DFT results

H₂Ca₂O₃ [P3̄m1, #164] by ωB97X → calculated minimum vertical band gap 10.41 eV, 50th-percentile optical transition energy 16.96 eV
NaPbCoH₆ [F4̄3m, #216] by RS-DDH → calculated minimum vertical band gap 3.044 eV
zinc oxide [I4/m, #87] by DD-RSH-CAM → calculated minimum vertical band gap 4.257 eV [expt.: ZnO (hexagonal, P63mc): band gap 3.3 eV]
Bi₈SeS₅Te₆ [Pm, #6] by HSE06+D3(BJ) (remark: doubtful: differences from other cells or methods may come from unequal k-meshes, smearings or other settings) → calculated minimum vertical band gap 0.716 eV
Ag₂CdSiSe₃Te [Cm, #8], 1.5 GPa by hybrid DFT (HSE06) → calculated minimum vertical band gap 1.339 eV, harmonic average of the effective mass of holes over crystal directions 0.789 m_0
C₄H₁₀Cl₂N₁₀Zn [C2/c, #15], 8 GPa by hybrid DFT (HSE06) → calculated minimum vertical band gap 5.729 eV
Ca₂WSeO₈ [P2/c, #13] by hybrid DFT (HSE06) → calculated minimum vertical band gap 5.847 eV
C5Cl8F4N2O [C2/c] by hybrid DFT (HSE06) → calculated minimum vertical band gap 5.736 eV
In₂GaSe₂S [P3m1, #156], 1.5 GPa by HSE06+D3 → calculated minimum vertical band gap 1.396 eV, harmonic average of the effective mass of holes over crystal directions 0.295 m_0
Mg₂AlBiO₆ [R3, #146] by DSH → calculated minimum vertical band gap 3.861 eV, 50th-percentile optical transition energy 9.929 eV
Pb₃Mg₃SSe₅ [P3m1, #156], +4.5% shear, axes [0001] and [11̄00] by PBEsol+D3 → calculated minimum vertical band gap 0.956 eV
Zn₄SnGeO₈ [C2/m, #12] by DFT (r2SCAN) → calculated minimum vertical band gap 1.675 eV
KTlBa₂Br₆ [R3, #146] by revTPSS → calculated minimum vertical band gap 4.569 eV
CdGaAlSe₃Te [P1, #1] by DFT (PBEsol) → calculated minimum vertical band gap 1.542 eV
stannous fluoride [P4/nmm, #129], in the unit cell of PbF₂ by HISS → calculated minimum vertical band gap 4.713 eV
Cu2ZnGeS2Se2 [Fmm2] by r²SCAN0 → calculated minimum vertical band gap 2.181 eV [expt.: Cu2ZnGeS2Se2 (alloy, I-4): band gap 1.69 eV (film, external quantum efficiency edge)]
TiS₂Br₂ [C2/m, #12], in the unit cell of ZrS₂Br₂ by CAM-B3LYP → calculated minimum vertical band gap 5.019 eV
PbRu₂S₆ [P3̄1m, #162], 2 GPa by r²SCAN+SOC (remark: doubtful: the gap is so narrow that the bands may be crossed or inverted) → calculated minimum vertical band gap 0.120 eV
Cu₂InGaS₄ [I4̄2m, #121], 1.5 GPa by HSEsol → calculated minimum vertical band gap 1.452 eV
CuHSe [Ama2, #40] by DFT (PBEsol) → calculated minimum vertical band gap 0.287 eV
C20H16Br2 [P-1], -1.5% biaxial strain in the (001) plane by HISS → calculated minimum vertical band gap 4.660 eV
BaGe₃O₄ [P6̄2c, #190] by DFT (r2SCAN) → calculated minimum vertical band gap 2.520 eV
N [R-3c] by evGW0@r²SCAN → calculated minimum vertical band gap 14.26 eV [expt.: N2 (Pa-3): optical gap 8.5 eV (film, 6 K, VUV absorption)]
Tl₂ZnSnSe₄ [I4̄2m, #121] by hybrid DFT (HSE06) → calculated minimum vertical band gap 1.145 eV, harmonic average of the effective mass of holes over crystal directions 0.548 m_0
Ag2AsOF5 [Imm2] by WC → calculated minimum vertical band gap 1.523 eV
BaCaSbH [P6₃mc, #186] by evGW0@PBEsol → calculated minimum vertical band gap 2.639 eV
C₅H₄N₂O₃S₂ [P1̄, #2] by CAM-B3LYP → calculated minimum vertical band gap 6.234 eV
Sn₂Te₃ [P1, #1], (001) biaxial strain, ε_∥ = +1%, ε_⊥ = 0 by hybrid DFT (HSE06) → calculated minimum vertical band gap 1.036 eV, strain energy E_s 0.718 meV/atom, average of the two in-plane principal stresses (tension taken as positive) 0.296 GPa
RbPb₂F₅ [I4/mmm, #139] by DD-r²SCANH → calculated minimum vertical band gap 6.463 eV
C₆H₄ClNO [P2₁, #4], +1% equibiaxial strain in (100) by HSE06+D3(BJ) → calculated minimum vertical band gap 2.210 eV
C4H12F4O2S2Pb2 [P-1], at 4.5 GPa by hybrid DFT (HSE06) → calculated minimum vertical band gap 5.195 eV, harmonic average of the effective mass of holes over crystal directions 2.904 m_0
Ca₂TiGeO₆ [I4/m, #87] by TASK → calculated minimum vertical band gap 3.939 eV